DFT results

K3LiHf2S6 [C2/m]
functional: HSE
calculated min. direct gap: 3.26 eV
calculated energy gap including spin-orbit interaction: 2.96 eV
calculated min. direct gap (incl. SOC): 3.26 eV

barium molybdate [No. 11]
functional: HSE
calculated min. direct gap: 5.63 eV
calculated energy gap including spin-orbit interaction: 5.60 eV
measured: BaMoO4 (I41/a): optical gap 4.43 eV (at an unstated temperature, by optical absorption, on a single crystal), band gap 4.43 eV (Urbach fit of absorption edge)

Al3AsSe3 [No. 8]
functional: HSE
calculated min. direct gap: 1.98 eV
calculated energy gap including spin-orbit interaction: 1.97 eV

SmLaK2Se4 [No. 10]
functional: HSE
remark: 4f levels left out
calculated min. direct gap: 2.81 eV

C5H4Br2CuN [No. 14]
functional: r²SCAN+rVV10
calculated min. direct gap: 1.92 eV

Bi2Tl3SbTe6 [No. 12]
functional: HSE
calculated min. direct gap: 0.51 eV
calculated energy gap including spin-orbit interaction: 0.14 eV
calculated min. direct gap (incl. SOC): 0.24 eV

barium hexafluoroarsenate [No. 2]
functional: HSE
calculated min. direct gap: 8.02 eV
calculated energy gap including spin-orbit interaction: 8.02 eV

ScKP2S6 [No. 43]
functional: r²SCAN+rVV10
calculated min. direct gap: 3.01 eV

KSb2Se4 [No. 2]
functional: HSE
calculated min. direct gap: 2.01 eV
calculated energy gap including spin-orbit interaction: 1.60 eV
calculated min. direct gap (incl. SOC): 1.97 eV

In3Tl2CsBr6 [No. 12]
functional: HSE
calculated min. direct gap: 2.59 eV
calculated energy gap including spin-orbit interaction: 2.39 eV
calculated min. direct gap (incl. SOC): 2.51 eV

InMnNaBr4 [No. 11]
functional: HSE
calculated min. direct gap: 3.98 eV

RuPu3Cs2O12 [No. 12]
functional: HSE
calculated min. direct gap: 1.81 eV

protactinium oxytribromide [No. 12]
functional: HSE
calculated min. direct gap: 3.13 eV
calculated energy gap including spin-orbit interaction: 2.93 eV
calculated min. direct gap (incl. SOC): 2.94 eV

Rb2KNaH4 [Cmcm]
functional: HSE
calculated min. direct gap: 3.86 eV
calculated energy gap including spin-orbit interaction: 3.80 eV

C21H14F2O2 [No. 2]
functional: HSE
calculated min. direct gap: 3.15 eV
calculated energy gap including spin-orbit interaction: 3.09 eV

PbMn2SnO6 [R3]
functional: HSE
calculated min. direct gap: 1.72 eV
calculated energy gap including spin-orbit interaction: 1.56 eV

Pd2NiNa3O6 [No. 12]
functional: r²SCAN+U
calculated min. direct gap: 0.08 eV

ErGdCl6 [No. 5]
functional: HSE
remark: 4f levels left out
calculated min. direct gap: 5.93 eV

LiGeN [P63mc]
functional: HSE
calculated min. direct gap: 3.15 eV
calculated energy gap including spin-orbit interaction: 2.21 eV

BiSrRaAt [No. 160]
functional: r²SCAN+rVV10
calculated min. direct gap: 1.06 eV
calculated energy gap including spin-orbit interaction: 0.57 eV
calculated min. direct gap (incl. SOC): 0.57 eV

iridium diselenide [No. 62]
functional: r²SCAN
calculated min. direct gap: 0.63 eV
calculated energy gap including spin-orbit interaction: 0.24 eV
measured: optical gap 1.0 eV (orthorhombic, polycrystal, p-type, approximate value)

Fe(BC4N4)2·2H2O [No. 122]
functional: HSE
calculated min. direct gap: 3.58 eV

Li3BaSb2 [C2/m]
functional: HSE
calculated min. direct gap: 0.93 eV
calculated energy gap including spin-orbit interaction: 0.39 eV
calculated min. direct gap (incl. SOC): 0.87 eV

SnMnCaO4 [No. 74]
functional: HSE
calculated min. direct gap: 1.96 eV
calculated energy gap including spin-orbit interaction: 1.96 eV